AM05 predicts that ordered GeSe0.5Te0.5 (P4/mmm, no. 123) has a volume per atom of 24 Å3/atom.
PBEsol gives RuIrGeSi (P4mm) (+1% biaxial strain in the (001) plane) a volume per atom of 13 Å3/atom.
LDA predicts that HfTiSr2O6 (P4/mmm, no. 123) has a volume per atom of 12 Å3/atom.
PBE predicts that MnAl (Pm-3m) (remark: not the ground state) has a volume per atom of 13 Å3/atom.
PBE gives Rb2Sn2H5Br (P4/mmm) (at 2 GPa) a volume per atom of 20 Å3/atom.
PET-OMat-S+D3(BJ) (machine-learned potential) gives Si2GeO6 (C222, no. 21) (-0.8% axial strain in the [100] direction) a volume per atom of 15 Å3/atom.
PET-MAD-S 1.6+D3(BJ) (machine-learned potential) gives ordered Ga0.2Al0.8As (Cm, no. 8) (-3% axial strain in the [001] direction) a volume per atom of 22 Å3/atom.
PBE gives CdInAlO4 (Imma) a volume per atom of 13 Å3/atom.
PET-OMAD-S (machine-learned potential) predicts that KYNb2O6 (P4/mmm) has a volume per atom of 13 Å3/atom.
In the lab, PbTe (Fm-3m) shows a volume of 33.73 Å³/atom (diffraction). LAK gives rocksalt PbTe a volume per atom of 38 Å3/atom.
PW91 predicts that PbZrBa2O6 (P4/mmm, no. 123) (+3% axial strain in the [001] direction) has a volume per atom of 16 Å3/atom.
PBE+D3(BJ) predicts that TaSbI (P3m1, no. 156) has a volume per atom of 26 Å3/atom.
PBEsol gives SrCaTi2O6 (I-42m) a volume per atom of 11 Å3/atom.
PBEsol gives Bi2In2Ni3 (C2/m, no. 12) a volume per atom of 19 Å3/atom.
GFN1-xTB (tight binding) predicts that TiSi3C4 (P-4m2) (+1.2% uniaxial strain along [001]) has a volume per atom of 11 Å3/atom.
revPBE+D3(BJ) gives B6AlP7 (R3m, no. 160) a volume per atom of 12 Å3/atom.
PET-OMAD-S+D3(BJ) (machine-learned potential) gives HfSi5N8 (Pm, no. 6) a volume per atom of 11 Å3/atom.
PBEsol predicts that Zn3Hg3SeTe5 (P3m1, no. 156) (+0.5% (0001) biaxial strain) has a volume per atom of 30 Å3/atom.
r2SCAN predicts that SrGeCO (P3m1) has a volume per atom of 19 Å3/atom.
PET-OMat-S (machine-learned potential) gives Zn5S3Se2 (R3m) (-2.4% uniaxial strain along [1-100]) a volume per atom of 21 Å3/atom.
GFN1-xTB (tight binding) gives AlGa3SbPAs2 (Pm, no. 6) (-0.75% (001) biaxial strain) a volume per atom of 24 Å3/atom.
PBEsol gives Zr5Al2C3 (R-3m) (-0.5% biaxial strain in the (0001) plane) a volume per atom of 16 Å3/atom.
PET-OMat-S (machine-learned potential) predicts that Na4H3F (Pm-3m, no. 221) (-0.5% axial strain in the [110] direction) has a volume per atom of 14 Å3/atom.
Measurements on Cu (Fm-3m) find a volume of 11.50 Å³/atom (diffraction). EAM (force field) gives 4H-Cu a volume per atom of 12 Å3/atom.
As measured, unstrained ZnS (F-43m) has a volume of 19.78 Å³/atom (diffraction). PBEsol gives zincblende ZnS (F-43m, no. 216) (+2% (001) biaxial strain) a volume per atom of 20 Å3/atom.
When Au (Fm-3m) is measured, the volume is 16.96 Å³/atom (diffraction). PBE predicts that Au has a volume per atom of 18 Å3/atom.
BLYP gives Zn2Hg3MgTe6 (P3m1, no. 156) a volume per atom of 36 Å3/atom.
LDA predicts that GaIn3Se3S (P3m1, no. 156) (-3% (0001) biaxial strain) has a volume per atom of 25 Å3/atom.
In the lab, CuS2 (P21) shows a volume of 15.50 Å³/atom (293 K, diffraction). PET-OMat-S (machine-learned potential) predicts that CuS2 (Pnnm, no. 58) has a volume per atom of 17 Å3/atom.
PBE gives InHfBaSi2 (Cmmm, no. 65) a volume per atom of 25 Å3/atom.
PBEsol gives HfAl (P-6m2) a volume per atom of 19 Å3/atom.
In the lab, AlTaO4 (C2/m) shows a volume of 11.73 Å³/atom (diffraction). r2SCAN gives AlTaO4 (Cm) (Cm order with 50% unlike pairs) a volume per atom of 13 Å3/atom.